First-principles data

Al2TeS4 in No. 12 / r²SCAN+D4 / V/N 24 Å^3/atom
D019 trititanium aluminide, -0.5% biaxial strain in the (11-20) plane / EAM (force field) / V/N 17 Å^3/atom [experimental value: unstrained Ti3Al (P63/mmc): volume = 16.72 Å³/atom (300 K, diffraction)]
Ag4Zn2TiGeSe8 in No. 5 / r2SCAN / V/N 25 Å^3/atom
BaBi2 in Fd-3m / PBEsol / V/N 35 Å^3/atom
Hf3SnSe7Te in P3m1, +2.4% biaxial strain in the (0001) plane / rev-vdW-DF2 / V/N 27 Å^3/atom
neptunium trihydride (NpH3) in No. 164, +1.2% biaxial strain in the (0001) plane / r2SCAN / V/N 10 Å^3/atom
MoNb2Si3Ge3 in No. 5 / SevenNet-l3i5 (machine-learned potential) / V/N 15 Å^3/atom
In6GaP2Sb5 in No. 160, at 3 GPa / PBEsol / V/N 29 Å^3/atom
RuCu3Al4 in Cmmm / PBEsol / V/N 13 Å^3/atom
BaSrZr2O6 in P4/mmm / PBEsol / V/N 14 Å^3/atom
MnCoF6 in No. 148 / CHGNet 0.3.0 (machine-learned potential) / V/N 13 Å^3/atom
NaCa3Ta4N8 in No. 166, -1.5% uniaxial strain along [11-20] / r2SCAN / V/N 12 Å^3/atom
Fe2NiPt in No. 123 / SCAN+rVV10 / V/N 12 Å^3/atom
MoMnFeAl in No. 216 / TM / V/N 12 Å^3/atom
Zr12AlGaO2 in No. 148, +0.5% biaxial strain in the (0001) plane / SevenNet-l3i5 (machine-learned potential) / V/N 20 Å^3/atom
C2H4N2S2 in No. 14, at 3 GPa / rVV10 / V/N 11 Å^3/atom
Fe3Ni2 in No. 164 / EAM (force field) / V/N 13 Å^3/atom
TiNbSb in I4mm / PET-OMat-S (machine-learned potential) / V/N 19 Å^3/atom
Hf5NbCo4 in P4/mmm / r2SCAN / V/N 17 Å^3/atom
Cs2GeClBr3 in No. 71, -3% biaxial strain in the (001) plane / PBEsol / V/N 34 Å^3/atom
BaB2PbO6 in R-3 / r²SCAN+D3(BJ) / V/N 14 Å^3/atom
CrFCl2 in No. 71 / rev-vdW-DF2 / V/N 19 Å^3/atom
CsBe4As3 in P4/mmm, +3% uniaxial strain along [001] / PBEsol+D3 / V/N 18 Å^3/atom
W3Au in No. 223, +1.6% uniaxial strain along [111] / SevenNet-l3i5 (machine-learned potential) / V/N 17 Å^3/atom